HfZrN2 in P-6m2 was studied in PBEsol, where its B0 equals 272 GPa. Fe2CoPd2Ni3 in C2/m (+1.6% biaxial strain in the (010) plane, other dimensions held) was studied in PBEsol, where its density of states within about 0.2 eV of the Fermi energy equals 0.762 states/eV per atom, its spin polarisation in the vicinity of the Fermi level equals -63.36 %, its largest local magnetic moment (spin contribution) equals 2.989 μB and its total energy per atom referenced to zero strain equals 8.691 meV per atom. Within PBEsol, rutile MgF2 (ε_biax = +1% in the (001) plane, all other strains zero) is found to have an avg. NN distance rNN of 2.005 angstrom, a shortest F nearest-neighbour distance of 2.005 angstrom and a maximum first-shell bond length around fluorine of 2.005 angstrom. monoclinic Sn2Cu3Au3 in Pm, #6 was studied in PBE, where its calculated band gap equals 0.00 eV. Within r2SCAN, orthorhombic SnSi2O6 in C222, #21 is found to have an average electron effective mass of 0.62 m_e. trigonal TiSiO4 in P-3m1, #164 (under 8 GPa) was studied in GLLB-SC, where its calculated band gap equals 5.76 eV. CrNbCSi in R3m was studied in LAK, where its density of states within about 0.2 eV of the Fermi energy equals 0.390 states/eV per atom, its mean Fermi speed equals 4.902 10⁵ m/s, its spin polarisation in the vicinity of the Fermi level equals -10.92 % and its largest local magnetic moment (spin contribution) equals 2.111 μB. Within PBEsol, a 2D sheet of ordered ReSe1.5S0.5 (ε_biax = +0.75% in plane) (remark: doubtful) is found to have an average electron effective mass of 1.12 m_e. Within MACE-MPA-0 (machine-learned potential), cubic Nb2CaBaO6 in Fm-3m, #225 (at the lattice parameters of BaSrNb2O6) is found to have a VRH shear modulus G of 64.59 GPa, an aggregate Young's modulus Y (VRH) of 170.3 GPa, an elastic constant C11 of 299.7 GPa, an elastic constant C12 of 83.97 GPa, an elastic constant C44 of 45.22 GPa and an isotropic Poisson ratio (VRH) of 0.318. Within r2SCAN+rVV10, orthorhombic TeSiO4 in Cmmm, #65 is found to have a mh* (harmonic average over directions) of 0.501 m_e. KF in Fm-3m was studied in PBE, where its static k value equals 6.5. In the lab, it shows a static permittivity of 5.5 (table mostly at 300 K). Within PBE, tetragonal Al2GaInP4 in P-42m, #111 (-3.6% uniaxial deformation along [001], cell otherwise fixed) is found to have a total energy per atom referenced to zero strain of 10.34 meV per atom and a uniaxial stress (+ tensile, − compressive) of -4.132 GPa. Ag5InSn2 in Pmm2 (+0.8% biaxial strain in the (010) plane) was studied in PBE, where its density of states within about 0.2 eV of the Fermi energy equals 0.302 states/eV per atom, its total energy per atom referenced to zero strain equals 0.657 meV per atom and its average of the two in-plane principal stresses (tension taken as positive) equals 0.659 GPa. Within PBEsol, Cu3Pb in P-6m2 is found to have a minimum optical phonon frequency ω_min at the Γ point (imaginary modes negative) of 90.57 cm⁻¹. rhombohedral AlGa2N3 in R3, #146 was studied in LDA (remark: doubtful: it includes the strain energy of another functional's geometry), where its formation energy per atom equals -1.27 eV atom⁻¹. rock-salt HfC in Fm-3m (+1% biaxial strain in the (001) plane) was studied in PBEsol, where its cell volume per atom equals 12.4 Å³/atom. Within PBEsol, a 2D sheet of ReSSe is found to have a density of states within about 0.2 eV of the Fermi energy of 0.527 states/eV per atom. MoSeTe in P3m1 (-0.75% biaxial strain in the (0001) plane) was studied in PBE+D3(BJ), where its calculated lowest direct bandgap equals 0.755 eV. Within PET-OMAD-S (machine-learned potential), monoclinic Sn4Cu3Au in C2/m, #12 (+3% shear deformation between [010] and [100]) is found to have a total energy per atom referenced to zero strain of 1.992 meV per atom and a shear component of the stress tensor of 1.099 GPa. Within PBEsol, Zr5CN4 in I4/m is found to have a cell volume per atom of 12.0 Å³/atom. Within LDA, tetragonal CdCaF4 in P4/mmm, #123 ((100)-plane biaxial strain: +1.6%) is found to have a cell volume per atom of 13.0 Å³/atom. Within PBEsol, InCu7O4 in C2/m is found to have a length of lattice vector a of 6.309 angstrom, a b-axis lattice constant of 5.919 angstrom, a unit cell dimension c of 9.128 angstrom, a density ρ of 6.189 g cm⁻³, an avg. NN distance rNN of 1.881 angstrom and a lattice angle β of the conventional cell of 101.0 °. Within PBE+U, orthorhombic CoTlLa4O8 in Cmmm, #65 is found to have a cell volume per atom of 15.8 Å³/atom. Within PBE, orthorhombic Ni7Ca2P4 in Pmn21, #31 is found to have a cell volume per atom of 13.5 Å³/atom. In experiments on it, the volume is 13.61 Å³/atom (diffraction). trigonal Mo3Nb2HfN6 in P3m1, #156 was studied in LDA, where its density of states within about 0.4 eV of the Fermi energy equals 0.388 states/eV per atom. alpha-MoSi2 in I4/mmm, #139 was studied in PET-OMAD-S (machine-learned potential), where its formation energy per atom equals -0.60 eV atom⁻¹. In the lab, MoSi2 (I4/mmm) shows a formation enthalpy of -31 kcal/mol (298 K). Within PBEsol, tetragonal Pd3Pt3Fe2 in P4mm, #99 ((001)-plane biaxial strain: +1.6%) is found to have a cell volume per atom of 14.3 Å³/atom. 6H-SiC in P63mc was studied in MACE-MPA-0 (machine-learned potential), where its total-energy difference E − E_R3m equals 0.32 meV per atom. tetragonal Ni2MnCo2Fe5 in P4/mmm, #123 was studied in PBEsol, where its density of states within about 0.2 eV of the Fermi energy equals 1.233 states/eV per atom, its spin polarisation in the vicinity of the Fermi level equals -43.29 % and its largest local magnetic moment (spin contribution) equals 2.682 μB. Mn3SnC in Pm-3m (-1% biaxial strain in the (001) plane) was studied in PBEsol, where its magnetic moment equals 0.64 μ_B/atom. Experiment gives unstrained Mn3SnC (perovskite, Pm-3m) a saturation moment per atom of 0.42 μB (ferromagnetic, per Mn atom). tetragonal Cu3MnNi4 in I4/mmm, #139 ((001)-plane biaxial strain: +1.5%) was studied in PBE, where its cell volume per atom equals 11.6 Å³/atom. Within PBE+rVV10L, zinc-blende SiGe in F-43m (+2.4% biaxial strain in the (110) plane, other dimensions held) is found to have a total energy per atom referenced to zero strain of 14.32 meV per atom and an average of the two in-plane principal stresses (tension taken as positive) of 4.163 GPa.